First-principles data

Formula  Space group  Case  Functional  Remark  Result  experimental value
Br$_{3}$F  Cmc2$_{1}$  pressurized to 6 GPa  rVV10  -  average volume per atom 21.9 Å3/atom  -
ordered Mg$_{0.5}$Zn$_{0.5}$Se  R$\bar{3}$m  under biaxial strain of -2% in the (0001) plane  r2SCAN  -  E(ε) − E(0) 8.060 meV/atom; mean biaxial stress (tension positive) -3.349 GPa  -
ordered Cs$_{0.5}$Rb$_{0.5}$CuBr$_{0.5}$Cl$_{1.5}$  Cm  -  PBEsol+D3(BJ)  -  electron effective mass 0.35 mₑ  -
Cu$_{3}$AsS$_{4}$  I$\bar{4}$2m  -  HSE06  doubtful  calculated smallest direct gap 1.253 eV  band gap 1.2 eV
Cd$_{3}$Be$_{3}$S$_{5}$Se  P3m1  -  PBEsol  -  min. optical phonon freq. at Γ (imag. as negative) 26.33 cm-1; mean clamped-ion dielectric constant 6.098; Tr(κ$_{L}$)/3 at 300 K 4.551 W/m-K; lattice thermal conductivity perpendicular to the c axis at 300 K 5.798 W/m-K; isotropic average of the lattice thermal conductivity tensor at 300 K in the absence of isotopic disorder 4.711 W/m-K; direction-averaged n(0) 2.469  -
CeRb$_{2}$CsCl$_{6}$  R3  -  r2SCAN  -  compression modulus 14 GPa  -
L12 Pt3Cu  Pm-3m  -  r2SCAN  -  average volume per atom 14.4 Å3/atom  -
Ag4C2S5O  P1  -  PBEsol  -  isotropic shear modulus μ (Hill approximation) 8.97 GPa; VRH Young's modulus 24.19 GPa; maximum zone-centre phonon frequency ω$_{max}$ of the modelled cell 1493 cm-1; ν$_{H}$ 0.349; polycrystalline longitudinal sound velocity 2.932 km s⁻¹; transverse wave speed c$_{T}$ in a polycrystalline solid 1.413 km s⁻¹  -
Pb$_{3}$Mg$_{2}$  R$\bar{3}$m  -  PET-OMat-S (machine-learned potential)  -  min. optical phonon freq. at Γ (imag. as negative) 16.52 cm-1  -
ScCuO2  P-421m  -  r2SCAN  -  heat of formation -2.36 eV per atom  -
Mo2PdSi3  Amm2  -  r²SCAN+SOC  -  heat of formation -0.07 eV per atom  -
ZnBeLi$_{2}$Sb$_{2}$  P$\bar{4}$m2  -  SOGGA  doubtful  electron effective mass 0.29 mₑ  -